First-principles data

AuBi3CoCu (space group No. 164), -0.8% biaxial strain in the (11-20) plane by r2SCAN => cell parameter a 4.322 Å, c lattice constant 15.94 Å, density ρ 12.09 g cm⁻³, average nearest-neighbor distance ⟨dNN⟩ 2.677 Å, d_min(Co–first shell) 2.521 Å, maximum distance from Co to its first-shell neighbors 2.775 Å
Sc4HfCd5 (space group P4/mmm) by MACE-MPA-0 (machine-learned potential) => lowest Γ-point phonon frequency excluding acoustic modes (imaginary reported as negative) 49.06 cm^-1
BCuTi (space group No. 164) by SCAN => calculated VBM–CBM gap 0.00 eV
BaSrAg2Au2Sn2Se8 (space group P2), -1% biaxial strain in the (001) plane by r2SCAN => ΔE vs. the undeformed cell 0.710 meV per atom, average in-plane stress (σxx + σyy)/2 (tensile > 0) -0.390 GPa
Mg3MnO4 (space group No. 47) by r2SCAN => Debye temperature from elastic constants 800.6 K
Cu2PbS2Te (space group No. 44) by PBEsol+DMFT => calculated VBM–CBM gap 0.00 eV
Na2Se4SiZn (space group No. 82), at 2 GPa by AM05 => effective mass of electrons 0.22 m_0
InMg5Ni (space group No. 123), +1.5% biaxial strain in the (001) plane by r2SCAN => cell parameter a 4.540 Å, c lattice constant 6.983 Å, density ρ 3.405 g cm⁻³, average nearest-neighbor distance ⟨dNN⟩ 2.789 Å, d_min(In–first shell) 3.079 Å, maximum distance from In to its first-shell neighbors 3.210 Å
MoRh8Ta (space group No. 65), +1% biaxial strain in the (001) plane by HSE06 => electronic DOS in a window of about ±0.2 eV centered on the Fermi energy 0.669 states/eV per atom, ΔE vs. the undeformed cell 3.345 meV per atom, average in-plane stress (σxx + σyy)/2 (tensile > 0) 3.778 GPa
F6MnTi (space group No. 148) by HSE06 => formation energy per atom -3.39 eV per atom
monoclinic O4WZn, at 5 GPa by r2SCAN => volume per atom 10.7 Å³/atom [experiment: O4WZn (P2/c) at ambient pressure: volume 11.03 Å³/atom (diffraction)]
half-Heusler BiErNi by N12 => electronic DOS in a window of about ±0.2 eV centered on the Fermi energy 2.851 states/eV per atom, ⟨vF⟩ 0.696 10⁵ m/s, spin polarization near the Fermi level -88.34 %, largest atomic spin magnetic moment 2.469 μB